Calculated properties

Bi₂FeAlO₆ (R3), -1.5% strain along [0001], no Poisson relaxation | PBE (remark: not the ground state) | largest local magnetic moment (spin contribution): 4.133 Bohr magnetons
Fe₃SeO₆ (R3), in the unit cell of Fe₃SO₆ | PBEsol | largest local magnetic moment (spin contribution): 3.602 Bohr magnetons
MgNiFe₄O₈ (R3m) | HSE06 (remark: not the ground state) | largest local magnetic moment (spin contribution): 4.234 Bohr magnetons
nickel carbonate (NiCO₃) (R3̄c), opposite spins on successive (0001) layers | WC | largest local magnetic moment (spin contribution): 1.510 Bohr magnetons | total energy minus that of the run with ferromagnetic starting moments: -30.67 meV per Ni atom [measured: NiCO3 (R-3c): ordered moment 1.9 μB (for Ni, at 4.5 K, by neutron diffraction, on a powder)]
Li₄Nb₃V₅O₁₆ (Cm) | PBE+U | largest local magnetic moment (spin contribution): 2.430 Bohr magnetons
KGdSeTe (R3m), +2.25% biaxial strain in the (0001) plane | PBE | largest local magnetic moment (spin contribution): 6.759 Bohr magnetons | energy relative to the unstrained structure: 6.250 meV/atom | average in-plane stress (tensile positive): 1.350 GPa
copper(II) fluoride (CuF₂), sheet, biaxially strained in plane by +2.4% | PBEsol | largest local magnetic moment (spin contribution): 0.000 Bohr magnetons
GeCrTe₃, sheet, biaxially strained in plane by +1% | r2SCAN | largest local magnetic moment (spin contribution): 3.042 Bohr magnetons
CdCoF4 (Cmmm) | mBJ | largest local magnetic moment (spin contribution): 2.858 Bohr magnetons
BaSb₂Cr₂O₈ (R3̄) | r2SCAN | largest local magnetic moment (spin contribution): 2.870 Bohr magnetons
SrFeCO2 (P4/mmm), spins ferromagnetic | HSE06 | largest local magnetic moment (spin contribution): 3.098 Bohr magnetons
manganese phosphorus trisulfide (MnPS₃) (C2/m) | rev-vdW-DF2 | largest local magnetic moment (spin contribution): 4.156 Bohr magnetons [measured: ordered moment 4.43 μB (monoclinic layered, antiferromagnetic, for Mn, neutron powder diffraction)]